Within DFT (PBEsol), Mg2AsI [R3m] (+3% uniaxial strain along [11-20], other dimensions held) (remark: without LO-TO splitting) is found to have a highest phonon wavenumber at q = 0 (without LO–TO splitting) of 339 cm^-1.

CoAg2Al [P3m1] (ferromagnetically ordered) was studied in DFT (PBE), where its formation energy equals 0.0 eV per atom.

Within DFT (PBE), HfWO4 [C2/m] is found to have an electronic density of states near the Fermi level (within about 0.4 eV) of 0.314 states/eV per atom.

Within DFT (PBE), CaNiAs [I41md] is found to have a maximum site-projected spin moment of 0.000 μB.

Within DFT-LDA, 2H-cadmium iodide [P-3m1] is found to have a volume of 34 Å³ per atom. In experiments on CdI2 (P3m1), the volume is 35.48 Å³/atom (diffraction).

Cs2PbSnF6 [P4/mmm] was studied in mBJ, where its orientationally averaged effective hole mass (harmonic average) equals 0.372 m0.

Rb2TeF6 [Fm-3m] was studied in DFT (PBEsol) (remark: without LO-TO splitting), where its highest phonon wavenumber at q = 0 (without LO–TO splitting) equals 513 cm^-1.

Within DFT (PBEsol), clinopyroxene magnesium metagermanate is found to have a formation energy of -2.3 eV per atom. In the lab, MgGeO3 (phase not stated) shows a formation enthalpy of -1208.3 kJ/mol, or -2.5046 eV/atom (298 K).